When In3GaP4 (P-43m) (+1.2% biaxial strain in the (111) plane) is calculated with HSE06@PBE, the computed smallest direct gap is 1.137 eV. In experiments on In0.75Ga0.25P (P63mc), the band gap is 1.6 eV (nanostructure, 10 K, photoluminescence assigned to band-to-band emission).

When RuPt (P-6m2) (-3% biaxial strain in the (11-20) plane) is calculated with DFT-LDA, the density of states within about 0.2 eV of the Fermi level is 1.269 states/eV per atom and the mean Fermi velocity is 3.743 10⁵ m/s.

We ran HSE06@PBE on Be4I5Br3 (P1) (-1% biaxial strain in the (001) plane) and found that its computed smallest direct gap is 5.344 eV.

When NbWS4 (P-6m2) is calculated with GFN1-xTB (tight binding), the density of states within about 0.2 eV of the Fermi level is 0.739 states/eV per atom.

We ran DFT (PBE) on Hf5Al2C3 (R-3m) (at 12 GPa) and found that its change in volume is -6.734 %.

We ran DFT (PBE) on La4Zr3O12 (R-3) (-1.6% biaxial strain in the (10-10) plane) (remark: doubtful) and found that its hole mass (harmonic mean over directions) is 1.160 m_e.

When Y2AlGaO6 (R3) is calculated with MACE-MPA-0 (machine-learned potential), the elastic constant C44 is 80.30 GPa, the Poisson's ratio (Hill average) is 0.237, the longitudinal speed of sound in a polycrystal is 6.322 km/s, the transverse speed of sound in a polycrystal is 3.713 km/s and the elastic Debye temperature is 551.0 K.

When PdAuSn8 (C222) (-1.5% biaxial strain in the (001) plane) is calculated with PET-MAD-S 1.6 (machine-learned potential), the volume is 24.5 Å³/atom.

When Al2PAs (P-4m2) (+2.4% biaxial strain in the (001) plane) is calculated with GW (G₀W₀@PBE), the computed smallest direct gap is 1.865 eV.

When PtNi3GeSi3 (Pm) is calculated with PET-OMat-S (machine-learned potential), the formation energy is -0.45 eV/atom.

When L12 Pd3Fe (+1.2% biaxial strain in the (001) plane) is calculated with DFT (PBE), the net magnetic moment is 1.07 μB/atom. As measured, unstrained Pd3Fe (Cu3Au type, Pm-3m) has a saturation moment per atom of 1.09 μB (0 K, ordered state).

When Y2ScGaN4 (R3m) is calculated with DFT (r2SCAN), the volume is 12.5 Å³/atom.

We ran r2SCANh on Sc2InGaO6 (P-3m1) (+1.5% uniaxial strain along [0001], other dimensions held) and found that its computed smallest direct gap is 3.292 eV.

We ran hybrid DFT (HSE06) on LiBiTi2O6 (P4/mmm) and found that its computed smallest direct gap is 3.821 eV.

We ran HSE03 on Mg8SnSiGe2 (I4/mmm) and found that its computed smallest direct gap is 0.294 eV.

We ran DFT (PBE) on cubic BaTiO3 (+3% biaxial strain in the (001) plane) and found that its energy relative to the unstrained cell is 20.14 meV/atom and its mean in-plane stress, positive in tension is 7.906 GPa.

When ThPt2Si2 (P4/nmm) is calculated with DFT (r2SCAN), the lattice constant a is 4.276 Å, the lattice constant c is 9.803 Å, the density is 12.57 g/cm³, the mean distance to the nearest neighbour is 2.610 Å, the shortest distance from Th to its first shell of neighbours is 3.237 Å and the longest distance from Th to its first shell of neighbours is 3.743 Å. As measured, it has a = 4.255, c = 9.784 Å (diffraction).

When a two-dimensional (2D) nanosheet of Hf3Se5Te (-1.2% biaxial strain in its plane) is calculated with MACE-MPA-0 (machine-learned potential), the energy relative to the unstrained cell is 2.705 meV/atom and the mean in-plane stress, positive in tension is -0.866 N/m.

We ran DFT (r2SCAN) on TiW4Ru5 (P4/mmm) and found that its volume is 14.7 Å³/atom.

When KMgSb (P4/nmm) is calculated with DFT (PBEsol), the density is 3.304 g/cm³, the mean distance to the nearest neighbour is 3.133 Å, the lattice constant a is 4.774 Å, the lattice constant c is 8.169 Å and the mean distance from the Sb site to its 4 nearest neighbours is 2.906 Å. Measurements on KMgSb (P4/nmm) find a = 4.812, c = 8.202 Å (diffraction).

We ran DFT (PBEsol) on Ta3NiSi4 (Pm) and found that its volume is 14.4 Å³/atom.

When PbZrSe3 (R3m) is calculated with DFT-LDA, the formation energy is -0.96 eV/atom.

When BaAl2ZrO6 (R32) (at 4 GPa) is calculated with MACE-MPA-0 (machine-learned potential), the volume is 11.0 Å³/atom.

When cotunnite HfO2 (Pnma) (+1% biaxial strain in the (010) plane) is calculated with DFT (PBE), the static dielectric constant is 31.3. Measurements on unstrained HfO2 (phase not stated) find a static permittivity of 25 (298 K).

We ran SevenNet-l3i5 (machine-learned potential) on Mn3IrN (P-4m2) (-0.8% uniaxial strain along [100]) (remark: doubtful) and found that its energy relative to the unstrained cell is 0.530 meV/atom and its uniaxial stress, positive in tension is -1.740 GPa.

When In4GaAlN6 (Cm) is calculated with DFT (PBEsol), the volume is 13.9 Å³/atom.

We ran DFT (r2SCAN) on Ti2NbVS8 (Pmmm) and found that its density of states within about 0.4 eV of the Fermi level is 0.386 states/eV per atom, its spin polarisation near the Fermi level is 50.39 % and its largest spin moment on one atom is 1.410 μB.

When SnSi4C (P3m1) is calculated with MACE-MPA-0 (machine-learned potential) (remark: doubtful: it relaxed to a cell whose proportions differ from the given one's by over 8%), the lowest optical phonon at the zone centre (negative if imaginary) is 50.70 cm⁻¹.

When BC2N (Pmm2) (+3% uniaxial strain along [010]) is calculated with DFT (PBE), the volume is 6.1 Å³/atom.

When Li2TaAsO6 (R3) is calculated with DFT (PBEsol), the mean electron effective mass is 0.74 m_e.

We ran rigid-ion Morse (force field) on TiSiO4 (Cmmm) (-2% biaxial strain in the (001) plane) and found that its energy relative to the unstrained cell is 11.20 meV/atom and its mean in-plane stress, positive in tension is -9.940 GPa.

We ran DFT (PBEsol) on Pt2GeSi (Pmc21) (+1% biaxial strain in the (001) plane) and found that its volume is 15.7 Å³/atom.